evGW0@r2SCAN predicts that Ga2TeSe (Ima2) (+1.5% biaxial strain in the (001) plane) has a computed minimum vertical band gap of 0.707 eV. Measurements on GaTe0.5Se0.5 (alloy, monoclinic, C2/m) find a band gap of 1.8 eV (nanostructure, photoluminescence).
rMS-RPBEl predicts that MgZnS2 (P3m1) has a computed minimum vertical band gap of 2.808 eV.
vdW-DF-C09 predicts that rhombohedral ZnLaGeI (R-3m, #166) (+1.2% (0001) biaxial strain) has a computed minimum vertical band gap of 0.734 eV.
r2SCAN predicts that rock-salt BaO (Fm-3m) (+1.5% shear strain between [001] and [110]) has a computed minimum vertical band gap of 2.371 eV. In experiments on unstrained BaO (NaCl type, Fm-3m), the smallest direct gap is 3.98 eV (single crystal, 2 K, direct gap at X point).
rev-vdW-DF2 predicts that monoclinic CdSbO2F (P21/m, #11) (+2% uniaxial deformation along [010]) has a computed minimum vertical band gap of 2.241 eV.
HSE06 predicts that monoclinic ZnSn2O3 (P21/m, #11) has a computed minimum vertical band gap of 1.358 eV.
HSE06+D3 predicts that orthorhombic AgNCO (Cmcm, #63) (external pressure of 8 GPa) has a computed minimum vertical band gap of 3.162 eV.
LAK gives BaSeP2O8 (C2/m) (-4.5% biaxial strain in the (001) plane) a computed minimum vertical band gap of 3.330 eV.
HSE06 gives tetragonal ZnCdLa2P2O2 (P-4m2, #115) (with the lattice vectors of La2CdZnAs2O2) a computed minimum vertical band gap of 1.851 eV.
HSE12s gives rhombohedral InAlMgSiO6 (R3, #146) a computed minimum vertical band gap of 5.973 eV and a direction-averaged hole mass mh (harmonic mean) of 2.026 m₀.
PBEsol predicts that monoclinic Al4PAsSb2 (Cm, #8) (+3% axial strain along [001] at fixed cross-section) has a computed minimum vertical band gap of 0.902 eV.
HSE06 gives Sr2ZrO2Te2 (I4/mmm) a computed minimum vertical band gap of 1.728 eV and a median optical excitation energy of 5.720 eV.
HSE06 predicts that cubic Ga3ScN4 (P-43m, #215) (with the lattice vectors of ScAl3N4) has a computed minimum vertical band gap of 4.190 eV.
HSE06+D3 predicts that triclinic SeS (P1, #1) (under biaxial strain of +3% in the (001) plane, other dimensions fixed) has a computed minimum vertical band gap of 3.150 eV, a strain-induced change in total energy of 1.605 meV/atom and an average in-plane stress (σxx + σyy)/2 (tensile > 0) of 0.316 GPa.
r2SCAN gives RbMoO3Cl (P21/m) (remark: doubtful: the gap is so narrow that the bands may be crossed or inverted) a computed minimum vertical band gap of 0.605 eV.
ωB97X gives C14N2H6SeS (P1) (at 4.5 GPa) a computed minimum vertical band gap of 6.627 eV.
r2SCAN+D3(BJ) gives monoclinic C10F8N2 (P21/c, #14) a computed minimum vertical band gap of 3.251 eV.
rSCAN predicts that Cs2GeCl3Br (I4mm) has a computed minimum vertical band gap of 1.819 eV.
GW (G0W0@HSE06) predicts that tetragonal Pb4CdS5 (I4/mmm, #139) (+1% uniaxial deformation along [100]) has a computed minimum vertical band gap of 1.413 eV.
HISS+SOC predicts that orthorhombic AgMg2F5 (Cmcm, #63) (+2% (001) biaxial strain) has a computed minimum vertical band gap of 5.261 eV, a strain-induced change in total energy of 4.105 meV/atom and an average in-plane stress (σxx + σyy)/2 (tensile > 0) of 2.574 GPa.
r2SCAN predicts that Ba2GaTaO6 (Fm-3m) has a computed minimum vertical band gap of 4.419 eV.
r2SCAN+D3(BJ)-ATM gives GeSiO4 (I41md) (+3% biaxial strain in the (001) plane) a computed minimum vertical band gap of 3.712 eV.
B3PW91 predicts that monoclinic VMgPO6 (Cm, #8) has a computed minimum vertical band gap of 4.226 eV.
r2SCAN gives Li2CdSiS2Te2 (C2) a computed minimum vertical band gap of 2.278 eV.